Computed values

triclinic PbCd5Te2S4 (P1, No. 1) was studied in SOGGA, where its CBM effective mass equals 0.27 m_e.
Within EDIP (force field), 4H-SiC (P63mc) (-3.6% biaxial strain in the (0001) plane, other dimensions held) is found to have a ΔE vs. the undeformed cell of 48.58 meV/atom and an avg. in-plane stress (+ = tension) of -21.87 GPa.
Within AM05, hexagonal Ti2Sn (P63/mmc, No. 194) is found to have a volume of 17.7 Å³ per atom. Experimentally, Ti2Sn (P63/mmc) has a volume of 17.81 Å³/atom (diffraction).
Within DFT-PBEsol, rhombohedral CsPbSb (R3m, No. 160) (remark: without LO-TO splitting) is found to have a highest optical phonon frequency at Γ of 140 cm⁻¹.
LaCuAl2Ga (I4mm) (-1.5% biaxial strain in the (001) plane) was studied in DFT (LDA), where its DOS near EF (about ±0.2 eV) equals 0.257 states/eV per atom, its ΔE vs. the undeformed cell equals 3.755 meV/atom and its avg. in-plane stress (+ = tension) equals -2.138 GPa.
Within DFT-r2SCAN, monoclinic Ba6Se3Te2S (C2/m, No. 12) is found to have a harmonic average of the effective mass of holes over crystal directions of 0.516 m_e, a maximum phonon frequency at Γ (simulation cell) of 180.3 cm⁻¹ and an E_mix (ref. Ba2SeTe and Ba2SeS, both P4/mmm) of 1.432 meV/atom.
Within DFT-PBEsol, rhombohedral Ca2SbI (R-3m, No. 166) is found to have an incompressibility of 28 GPa.
trigonal Hf2Ti3N4 (P-3m1, No. 164) was studied in DFT-PBEsol (remark: without LO-TO splitting), where its highest optical phonon frequency at Γ equals 569 cm⁻¹.